ZnGa2GeN4 (space group I-42m) by hybrid DFT (HSE06) => calculated band gap Eg 3.03 eV; vs measured: ZnGa2GeN4 (alloy, P63mc): band gap 3.02 eV
Zr2NiAl8 (space group P4/mmm) by MACE-MPA-0 (machine-learned potential) => E_f -0.49 eV per atom